Simulation summary

DFT (PBEsol) run on monoclinic Cu2SnTe3 (#9) finished: calculated band gap = 0.00 eV
HSE06@PBE run on Al2SeS (P21/m) finished: calculated band gap = 2.18 eV
PBEsol0 run on trigonal ScCuS2 (#156), -2.4% uniaxial deformation along [0001], cell otherwise fixed finished: calculated band gap = 2.48 eV; vs observed: unstrained ScCuS2 (P3m1): band gap = 2.05 eV (powder, diffuse reflection spectroscopy)
HSE06 hybrid DFT run on orthorhombic Rb2Pd3Te4 (#70) finished: calculated band gap = 1.24 eV
HSE06 hybrid DFT run on Sn2GeSi5 (Pm) finished: calculated band gap = 0.86 eV
SCAN run on WTiC2 (P3m1), on the lattice of WSiC2 finished: calculated band gap = 0.00 eV
B3LYP run on tetragonal lanthanum orthoniobate (LaNbO4) (#115) finished: calculated band gap = 3.04 eV; vs observed: LaNbO4 (monoclinic fergusonite, C2/c): band gap = 4.35 eV (powder, UV-vis diffuse reflectance)
HSE06@PBE run on In2GaAl2Sb5 (Cm), -3% biaxial strain in the (001) plane finished: calculated band gap = 0.92 eV
rVV10 run on gold(II) fluoride (AuF2), 2D sheet finished: calculated band gap = 0.00 eV
DFT (PBEsol) run on rhombohedral KBe2BO3F2 (#155), external pressure of 20 GPa finished: calculated band gap = 8.07 eV; vs observed: KBe2BO3F2 (R32) at ambient pressure: optical gap = 8.45 eV (UV absorption edge)
optB86b-vdW run on Cs2LiInBr6 (I4/mmm) finished: calculated band gap = 1.53 eV
GW (G0W0@PBE) run on cubic perovskite BZO, relaxed from Pm-3m finished: calculated band gap = 4.51 eV; vs observed: band gap = 5.0 eV (perovskite, powder, optical spectroscopy)
WC run on MgZn3S2Se2 (P3m1), at 4 GPa finished: calculated band gap = 1.87 eV
HSE06@PBE run on tetragonal hafnium zirconate (HfZrO4) (#88), +4.5% isotropic strain within the (001) plane finished: calculated band gap = 5.39 eV
HSE06@PBE run on hexagonal Ga2SeS (#187), uniaxial strain ε = -1.6% along [11-20] finished: calculated band gap = 1.92 eV
HSE06 hybrid DFT run on tetragonal hafnium titanate (HfTiO4) (#109), (001) biaxial strain, ε∥ = +2.25%, ε⊥ = 0 finished: calculated band gap = 3.84 eV; vs observed: HfTiO4 (orthorhombic, Pbcn): optical gap = 3.42 eV (film, annealed, indirect allowed transition, XPS Hf:Ti 0.38:0.62, optical absorption)